First-principles data

Q: What does DFT (r2SCAN) give for Zn₂Sc [P6̄2m, #189]?
A: The volume is 17 Å³ per atom.

Q: What does PET-OMat-S (machine-learned potential) give for AlBN₂ [P4̄m2, #115] (pressure: 2.5 GPa)?
A: The volume is 8 Å³ per atom.

Q: What does DFT (r2SCAN) give for Si2CGe [I-42d]?
A: The volume is 15 Å³ per atom.

Q: What does MACE-MPA-0 (machine-learned potential) give for GaLaSeS [Pm, #6]?
A: The volume is 24 Å³ per atom.

Task: estimate the DFT (r2SCAN) result for Ni2MoWGe4Si4 [C222].
Answer: volume 14 Å³ per atom

Task: estimate the hybrid DFT (HSE06) result for Cr₂NbC₂ [R3̄m, #166].
Answer: volume 10 Å³ per atom

Q: What does hybrid DFT (HSE06) give for AlNa₃P₂ [Ibam, #72]?
A: The volume is 22 Å³ per atom.
Experimentally, AlNa3P2 (Ibam) has a volume of 22.63 Å³/atom (diffraction).

Q: What does AM05 give for Ni₃Nb [Pm3̄m, #221]?
A: The volume is 12 Å³ per atom.
As measured, Ni3Nb (Pmmn) has a volume of 12.44 Å³/atom (diffraction).

Task: estimate the r2SCAN+D3(BJ) result for zincblende MgSe ((111) in-plane biaxial strain of +1.2%).
Answer: volume 26 Å³ per atom

Task: estimate the rVV10 result for CoMo [Pmma, #51].
Answer: volume 13 Å³ per atom

Q: What does DFT (PBEsol) give for Cu₂BaS₂ [I4₁/amd, #141] ((001) in-plane biaxial strain of -1%)?
A: The volume is 24 Å³ per atom.
Experimentally, unstrained Cu2BaS2 (Pnma) has a volume of 19.51 Å³/atom (diffraction).

Q: What does MACE-MPA-0 (machine-learned potential) give for NbHfO₄ [I4̄m2, #119] (pressure: 8 GPa)?
A: The volume is 13 Å³ per atom.

Task: estimate the MS1 result for TiCoAl [I4mm] (-0.5% uniaxial strain along [001]).
Answer: volume 13 Å³ per atom

Q: What does MACE-MPA-0 (machine-learned potential) give for hexagonal MoP?
A: The volume is 14 Å³ per atom.
In experiments on MoP (P-6m2), the volume is 14.35 Å³/atom (diffraction).

Task: estimate the PET-OMat-S (machine-learned potential) result for Zn₅HgS₃Se₃ [P3m1, #156].
Answer: volume 23 Å³ per atom

Q: What does DFT (PBEsol) give for ordered Hg₀.₂Zn₀.₈S₀.₂Se₀.₈ [R3m, #160] ((101̄0) in-plane biaxial strain of +1%)?
A: The volume is 23 Å³ per atom.

Task: estimate the PET-MAD-S 1.6 (machine-learned potential) result for TlLi₂I₃ [P4̄m2, #115] (pressure: 4 GPa).
Answer: volume 29 Å³ per atom

Q: What does DFT (r2SCAN) give for Cu₂RhIr [P4mm, #99]?
A: The volume is 13 Å³ per atom.

Q: What does PET-MAD-S 1.6 (machine-learned potential) give for NaRb₂AsF₆ [Fm3̄m, #225]?
A: The volume is 16 Å³ per atom.

Q: What does DFT (r2SCAN) give for SnThK₂Se₂S₂ [P2/m, #10]?
A: The volume is 30 Å³ per atom.

Q: What does HSE12 give for HfAuGa [F-43m]?
A: The volume is 20 Å³ per atom.

Q: What does PET-OMAD-S (machine-learned potential) give for Cd₂PbSe₃ [P3m1, #156]?
A: The volume is 31 Å³ per atom.

Task: estimate the DFT (PBEsol) result for VFeCoGa [F-43m] (-1.6% biaxial strain in the (001) plane).
Answer: volume 11 Å³ per atom

Task: estimate the PET-OMAD-S (machine-learned potential) result for HfZrO4 [P-4m2].
Answer: volume 11 Å³ per atom